DFT results

When CaAg₂GeS₄ in I-42m, #121 (-1% [001] uniaxial strain) is calculated with r2SCAN meta-GGA, the cell volume per atom is 21.5 Å^3/atom.
When UBC in Cmcm, #63 (+0.8% (001) biaxial strain) is calculated with HSE06 hybrid DFT, the cell volume per atom is 11.5 Å^3/atom.
We ran HSE06 hybrid DFT on HfMn₂Zn₃ in P4/mmm, #123 and found that its cell volume per atom is 16.4 Å^3/atom.
We ran SevenNet-l3i5 (machine-learned potential) on MoIrNi in P21/m (-1% biaxial strain in the (001) plane) (remark: doubtful: it relaxed to a cell whose proportions differ from the given one's by over 8%) and found that its cell volume per atom is 13.6 Å^3/atom.
We ran r2SCAN meta-GGA on Rb₂Ag₂HfSe₄ in C222, #21 and found that its cell volume per atom is 30.3 Å^3/atom.
We ran PET-OMat-S (machine-learned potential) on CuAl2-type Mo₂B (-0.5% (001) biaxial strain) and found that its cell volume per atom is 12.2 Å^3/atom. As measured, unstrained Mo2B (I4/mcm) has a volume of 12.15 Å³/atom (diffraction).
We ran HSE06 hybrid DFT on Ca2IrBiO6 in R-3 (remark: doubtful: the run may have ended in a false, metastable or unconverged electronic or spin state) and found that its cell volume per atom is 12.7 Å^3/atom.
We ran DFT (PBEsol) on HgCd₄S₂Te₃ in R3m, #160 and found that its cell volume per atom is 30.3 Å^3/atom.
When K2NiF4-type Ca₂SiO₄ in I4/mmm, #139 (P = 16 GPa) is calculated with rigid-ion Morse (force field), the cell volume per atom is 10.2 Å^3/atom. Measurements on Ca2SiO4 (P21/c) at ambient pressure find a volume of 12.32 Å³/atom (diffraction).
We ran r2SCAN+D3(BJ) on TaSn₂S₆ in C2/m, #12 and found that its cell volume per atom is 22.3 Å^3/atom.
When YbIn2O4 in C2/m is calculated with PET-OMat-S (machine-learned potential), the cell volume per atom is 15.3 Å^3/atom.
We ran r2SCAN+rVV10 on C₂₂H₂₄S₂ in P-1, #2 (P = 1.5 GPa) and found that its cell volume per atom is 8.2 Å^3/atom. When C22H24S2 (P-1) at ambient pressure is measured, the volume is 9.79 Å³/atom (300 K, diffraction).
We ran r2SCAN meta-GGA on HfWTi₂Si₄ in Pmm2, #25 and found that its cell volume per atom is 15.4 Å^3/atom.
We ran MACE-MPA-0 (machine-learned potential) on YNiLi in Pmma, #51 (remark: doubtful: it relaxed to a cell whose proportions differ from the given one's by over 8%) and found that its cell volume per atom is 21.7 Å^3/atom.
When Mg₂Ge₂As₃P in C2, #5 is calculated with MACE-MPA-0 (machine-learned potential), the cell volume per atom is 24.7 Å^3/atom.
When ReNi5Al in P4/mmm is calculated with DFT (PBEsol), the cell volume per atom is 12.3 Å^3/atom.